Calculated properties

We ran r2SCAN+D3(BJ) on S2Sb2Se (space group R-3m) (pressure: 3 GPa) and found that its calculated band gap Eg is 0.37 eV. As measured, S2Sb2Se (alloy, Pnma) has a band gap of 1.42 eV (film, optical transmission).

We ran r2SCAN50 on ordered Ga0.5Al0.5BN2 (space group R3m) and found that its calculated band gap Eg is 6.96 eV.

When CoGa2Se4 (space group I-42m) is calculated with HSE06, the calculated band gap Eg is 2.32 eV.

When Al5Nb (space group Cm) is calculated with r2SCAN+D3(BJ)+SOC, the calculated band gap Eg is 0.00 eV.

We ran r2SCAN+SOC on BaGa2Se2Te2 (space group Cccm) and found that its calculated band gap Eg is 1.28 eV.

When N4Ta3V3 (space group P4mm) is calculated with r2SCAN+SOC, the calculated band gap Eg is 0.00 eV.

We ran TASK on C6Ca2MgN6O6 (space group R-3) and found that its calculated band gap Eg is 5.46 eV.

We ran LDA+SOC on TlHSe (space group Pm) and found that its calculated band gap Eg is 0.00 eV.

When fergusonite yttrium orthoniobate (space group C2/c) is calculated with HSE06, the calculated band gap Eg is 5.23 eV. In experiments on it, the band gap is 4.1 eV.

When CsScCdI6 (space group P312) is calculated with evGW0@r2SCAN, the calculated band gap Eg is 4.78 eV.

When LaMg2Zn2 (space group C2/m) is calculated with HSE06 (remark: doubtful: it relaxed to a cell whose proportions differ from the given one's by over 8%), the calculated band gap Eg is 0.00 eV.

We ran PBEsol on ordered RbNa0.5Li0.5ZnSe2 (space group C222) and found that its calculated band gap Eg is 1.57 eV.

We ran N12-SX on AuCaSbSr (space group I-4m2) and found that its calculated band gap Eg is 0.60 eV.

We ran HSE06 on ordered In0.5Al0.5P0.75As0.25 (space group R3m) and found that its calculated band gap Eg is 1.50 eV.

When Al2GaIn3Sb6 (space group C2/m) is calculated with HISS, the calculated band gap Eg is 0.00 eV.

When Ga2PSb (space group R3m) (-1.2% biaxial strain in the (0001) plane) is calculated with HSE06, the calculated band gap Eg is 0.32 eV.

When AlB2PAs2 (space group Imm2) (-2% uniaxial strain along [010]) is calculated with GW (G₀W₀@PBE), the calculated band gap Eg is 1.22 eV.

When BrCl3Cs2I2Sn (space group Fmm2) is calculated with r2SCAN+D3(BJ)-ATM+SOC, the calculated band gap Eg is 1.23 eV.

We ran rev-vdW-DF2 on Al2As5BGa2 (space group R3m) (under biaxial strain of +0.5% in the (10-10) plane) (remark: doubtful: the gap is so narrow that the bands may be crossed or inverted) and found that its calculated band gap Eg is 0.13 eV.

We ran HSE06 on Sr2FeNbO6 (strontium iron niobate) (space group Fm-3m) (remark: not the ground state) and found that its calculated band gap Eg is 2.67 eV. Experimentally, it has a band gap of 2.06 eV (cubic double perovskite).

When Ge2NiPtZr2 (space group P-4m2) (keeping the Ti2PtNiGe2 lattice) is calculated with N12-SX, the calculated band gap Eg is 0.68 eV.

When CdPSbSr2 (space group Cmc2_1) (keeping the Sr2CdAsSb lattice) is calculated with HSE06, the calculated band gap Eg is 0.95 eV.

When Ca2SnTe3 (space group Immm) (-2% uniaxial strain along [010]) is calculated with HISS+SOC, the calculated band gap Eg is 1.53 eV.

We ran HSE06 on ordered CsBr0.75I0.25 (space group Cmmm) and found that its calculated band gap Eg is 5.00 eV.